First-principles data

PBE predicts that L12 AgPd3 has a volume of 15.9 Å³/atom. LDA gives PbSnSeS (space group C2) a volume of 25.6 Å³/atom. MACE-MPA-0 (machine-learned potential) predicts that C11b NbSi2 has a volume of 14.7 Å³/atom. Experiment gives NbSi2 (P6222) a volume of 14.60 Å³/atom (diffraction). PBE predicts that ordered Sr1.5Ca1.5Hg2 (space group Amm2) has a volume of 31.6 Å³/atom. PBEsol predicts that zinc-blende Si0.5Ge0.5 (space group F-43m) has a volume of 21.5 Å³/atom. PBE predicts that open-framework Si (Si24) has a volume of 22.1 Å³/atom. Experiment gives Si (Fd-3m) a volume of 20.02 Å³/atom (298 K, diffraction). PBEsol gives ordered In1.5Ga0.5SbN (space group Pm) a volume of 22.2 Å³/atom. MACE-MPA-0 (machine-learned potential) gives ordered MgSn0.5Ge0.5O3 (space group R3) a volume of 10.9 Å³/atom. PET-OMAD-S (machine-learned potential) predicts that Na3PSe4 (space group P-421c) has a volume of 23.7 Å³/atom. r2SCAN predicts that beta-CoAl has a volume of 11.2 Å³/atom. r2SCAN predicts that Zr10AlGaSn6 (space group P-31m) has a volume of 21.5 Å³/atom. PBEsol predicts that alpha-quartz SiO2 (space group P3121) has a volume of 12.8 Å³/atom. Measurements on it find a volume of 12.57 Å³/atom (diffraction). r2SCAN gives tetragonal scheelite BiVO4 a volume of 12.7 Å³/atom. Measurements on BiVO4 (Pbcn) find a volume of 13.51 Å³/atom (diffraction). PBE+D3(BJ) predicts that LaScTe3 (space group P3m1) has a volume of 37.9 Å³/atom. PET-OMat-S (machine-learned potential) predicts that Fe3Co (space group Immm) has a volume of 11.5 Å³/atom. rev-vdW-DF2 predicts that WS3 (space group P4/ncc) has a volume of 24.2 Å³/atom.